PET-OMAD-S (machine-learned potential) run on β-molybdenum disilicide (space group P6222), (0001) in-plane biaxial strain of +2.4% finished: atomic volume = 13.6 Å³/atom; vs lab value: unstrained MoSi2 (I4/mmm): volume 13.42 Å³/atom (diffraction)